According to GGA-PBEsol, AsAuO₄ [I4̄] has an elastic stiffness constant C33 of 54.51 GPa, an elastic stiffness constant C44 of 27.10 GPa, a νH of 0.241, a speed of sound (longitudinal, polycrystalline) of 3.722 km s⁻¹, a speed of sound (shear waves, polycrystal) of 2.174 km s⁻¹ and a ΘD (elastic) of 300.1 K.
At the r²SCAN level, CSiSn [Imm2] shows a V/N of 17 Å^3/atom.
At the r²SCAN level, Ba₂Cr₂F₂OSe₂ [I4/mmm] (remark: not the ground state; doubtful) shows a largest single-site spin moment (m_max) of 3.371 Bohr magnetons.
According to BEEF-vdW, Cd₃MgS₂Se₂ [R3̄m] (remark: doubtful: it includes the strain energy of another functional's geometry) has an E_f of -0.7 eV atom⁻¹.
At the HSE06+D3 level, Bi2OS2 [P4/nmm] (+2% biaxial strain in the (001) plane) shows a softest optical mode frequency at q = 0 (negative if unstable) of -85.65 cm^-1.
According to DFT-LDA, Hg₂SeTe₄Zn₃ [R3m] (remark: doubtful: it includes the strain energy of another functional's geometry) has an E_f of -0.2 eV atom⁻¹.
At the r²SCAN level, alpha-cadmium diphosphide shows a computed band gap of 1.6 eV. Experimentally, CdP2 (P43212) has a band gap of 2.06 eV (single crystal, 300 K).
According to HSE, Au₅Mo [Cmmm] (remark: not the ground state) has an E_f of 0.2 eV atom⁻¹.
At the GGA-PBEsol level, rock-salt chromium monocarbide (-0.8% biaxial strain in the (110) plane) (remark: without LO-TO splitting) shows an ω_max(Γ) of 510 cm^-1.
According to HSEsol, CaMgO₆Sn₂ [R3] (remark: doubtful: it includes the strain energy of another functional's geometry) has a ΔH_mix relative to CaSnO₃ (R3̄) and MgSnO₃ (R3̄) of 14.94 meV per atom.
According to optB88-vdW, GeSi₂Sn [P3m1] has a mean density of states in a window of roughly ±0.2 eV centred on EF of 0.117 states/eV per atom.
At the HSE12s level, Ni2GeO4 [Fd-3m] (at 4 GPa) shows a V/N of 10 Å^3/atom.
According to GGA-PBEsol, AgAlMg₂Se₄ [I4̄2m] has an average electron effective mass of 0.16 m₀.
At the PBEsol+SOC level, Lu₃OY [Pm3̄m] (at 0.5 GPa) shows a mean density of states in a window of roughly ±0.2 eV centred on EF of 1.138 states/eV per atom.
According to HSE, O₂Sc₂Te [P3̄m1] has a V/N of 16 Å^3/atom.
According to HSE, MgSn₃Sr [I4̄m2] has a V/N of 30 Å^3/atom.